Simulation summary

rutile GeO₂, +2% [110] uniaxial strain by r2SCAN -> mean strain normal to the load axis -0.190 %
orthorhombic GaF (space group Imma) by LDA -> lowest zone-centre optic mode frequency (negative when imaginary) 77.65 cm-1
orthorhombic ScInTe₃ (space group Cmc2₁) by HSE06+D3(BJ) -> volume 30.8 Å^3/atom
rhombohedral In₂GaAl₂N₅ (space group R3m), +1% [11̄00] uniaxial strain by r2SCAN (remark: without LO-TO splitting) -> ω_max(Γ) 833 cm-1
SnWS4 (space group Cm) by optB88-vdW -> formation enthalpy -0.47 eV atom⁻¹
Ir10NiAg (space group I4/mmm) by r2SCAN -> formation enthalpy 0.13 eV atom⁻¹
hexagonal TiWAl (space group P6₃/mmc) by PET-MAD-S 1.6 (machine-learned potential) -> C44 58.87 GPa, Voigt-Reuss-Hill Poisson ratio ν_VRH 0.265, aggregate compressional wave velocity VP 5.568 km/s, transverse sound velocity vt of the polycrystalline aggregate 3.147 km/s, Debye characteristic temperature from elastic data 417.4 K
monoclinic Pd₄AuSn (space group C2/m), +0.75% [001] uniaxial strain by HSEsol -> volume 15.6 Å^3/atom
SiSn (space group P-6m2), at 0.5 GPa by r2SCAN -> volume 26.9 Å^3/atom
tetragonal HfZrO₄ (space group P4̄m2) by HSE06 -> calculated band gap Eg 5.74 eV
B-Ta₂O₅, under biaxial strain of -1% in the (001) plane by AM05 -> calculated direct gap Eg,dir 3.416 eV; vs experiment: unstrained Ta2O5 (Amm2): band gap 4.0 eV (powder, diffuse reflectance)
tetragonal W₂MoAl (space group P4₂/mmc) by r2SCAN -> formation enthalpy -0.14 eV atom⁻¹